Computed values

PBEsol0 gives Ga6AlSb3As4 (space group Imm2, No. 44) a calculated smallest direct gap of 1.368 eV.

HSE06 gives In4AsPSb2 (space group I-4, No. 82) (+0.75% shear strain between [001] and [110]) a calculated smallest direct gap of 0.478 eV, an energy relative to the unstrained cell of 0.216 meV/atom and a shear stress of 0.285 GPa.

r²SCAN predicts that BaCaAg2Te2F2 (space group P4mm) has a calculated smallest direct gap of 1.819 eV.

DSH predicts that NaP3O8 (space group C2/m, No. 12) (-1% uniaxial strain along [001]) has a calculated smallest direct gap of 9.640 eV.

LDA predicts that YScH2ClI3 (space group P3m1, No. 156) has a calculated smallest direct gap of 2.003 eV.

TASK gives Ba2CaTe3 (space group P-3m1, No. 164) a calculated smallest direct gap of 3.419 eV.

DSH gives CaClI (space group C2/m, No. 12) a calculated smallest direct gap of 6.825 eV.

HSE06 predicts that InAl2GaSb3As (space group Pm) has a calculated smallest direct gap of 0.185 eV.

HSE06@PBE gives CdSnO2 (space group Pmn2_1, No. 31) (-0.75% uniaxial strain along [010]) a calculated smallest direct gap of 1.600 eV.

HSE06 gives NaCu2VS4 (space group P-42m, No. 111) (+2.4% uniaxial strain along [110], other dimensions held) a calculated smallest direct gap of 2.205 eV, an energy relative to the unstrained cell of 1.882 meV/atom and a uniaxial stress, positive in tension of 1.213 GPa.

HSE06 predicts that Na3AlF6 (space group I4/mmm, No. 139) (at 5 GPa) has a calculated smallest direct gap of 7.647 eV.

HSE06+D3 predicts that C14H12N2O4 (space group P-1, No. 2) (-1.6% biaxial strain in the (001) plane) (remark: doubtful: the cell may not be fully relaxed) has a calculated smallest direct gap of 4.236 eV and a hole mass (harmonic mean over directions) of 4.537 m_e.

B3PW91 predicts that Mg5TeSe4 (space group Immm, No. 71) (+2% biaxial strain in the (100) plane) has a calculated smallest direct gap of 1.919 eV.

Experimentally, Al0.8Ga0.2Sb (alloy, F-43m) has a band gap of 1.49 eV (300 K, cast ingot, p-type 8.6e17 to 2.8e18 cm-3, optical). DD-r2SCANH gives Al4GaSb5 (space group I-4, No. 82) a calculated smallest direct gap of 1.953 eV.

rSCAN predicts that Ba2PbTe3 (space group P-3m1, No. 164) has a calculated smallest direct gap of 1.989 eV.

DD-r2SCANH gives dolomite CaMgC2O6 (+1.6% uniaxial strain along [11-20], other dimensions held) a calculated smallest direct gap of 10.28 eV.

GW (G0W0@HSE06) predicts that TiNBr (space group R-3m, No. 166) (+0.75% biaxial strain in the (0001) plane) has a calculated smallest direct gap of 2.560 eV.

LDA predicts that TiGeO4 (space group P-4m2, No. 115) has a calculated smallest direct gap of 1.985 eV.

r²SCAN predicts that Be2BO3H (space group R-3c, No. 167) has a calculated smallest direct gap of 6.726 eV.

When ZnGeN2 (Pna21) is measured, the band gap is 3.2 eV. PBEsol predicts that orthorhombic ZnGeN2 has a calculated smallest direct gap of 1.783 eV.

TPSS predicts that BeCd5Te6 (space group P3m1, No. 156) (+2.4% biaxial strain in the (11-20) plane, other dimensions held) has a calculated smallest direct gap of 0.818 eV.

HISS+SOC predicts that BaSrZr2O6 (space group R3m) (at 15 GPa) (remark: doubtful: the cell's symmetry or starting geometry may have kept it from a lower structure) has a calculated smallest direct gap of 5.819 eV.

r2SCAN+D3(BJ) predicts that ZnSeO4 (space group I4_1/a, No. 88) has a calculated smallest direct gap of 3.093 eV.

PBE0 gives HgZnSSe (space group R3m, No. 160) (+3% biaxial strain in the (0001) plane, other dimensions held) a calculated smallest direct gap of 1.373 eV.

HSE06 predicts that YBiCu2Te4 (space group P2/m, No. 10) has a calculated smallest direct gap of 1.831 eV and a median energy of the optical transitions of 3.643 eV.

PBEsol predicts that LuScTl2Se4 (space group P2/m, No. 10) has a calculated smallest direct gap of 0.541 eV.

r2SCAN+rVV10 predicts that C10H8As3O6Nb (space group C2, No. 5) has a calculated smallest direct gap of 1.776 eV.

HSEsol gives InGa6Sb7 (space group R3, No. 146) a calculated smallest direct gap of 0.547 eV and a hole mass (harmonic mean over directions) of 0.066 m_e.

PBE0@PBE predicts that AgBi2S3Cl (space group P21/m) (-1% biaxial strain in the (001) plane) has a calculated smallest direct gap of 2.730 eV.

As measured, Sc2S3 (Fddd) at ambient pressure has a band gap of 2.53 eV (powder, diffuse reflection spectroscopy). HSE06 predicts that Sc2S3 (space group Fddd, No. 70) (at 1.5 GPa) has a calculated smallest direct gap of 1.941 eV and a hole mass (harmonic mean over directions) of 0.445 m_e.

B1WC gives Y2ScInO6 (space group R-3, No. 148) a calculated smallest direct gap of 5.794 eV and a median energy of the optical transitions of 9.723 eV.

HSE06+D3 predicts that C2H8N2 (space group P2_1/c, No. 14) has a calculated smallest direct gap of 5.793 eV.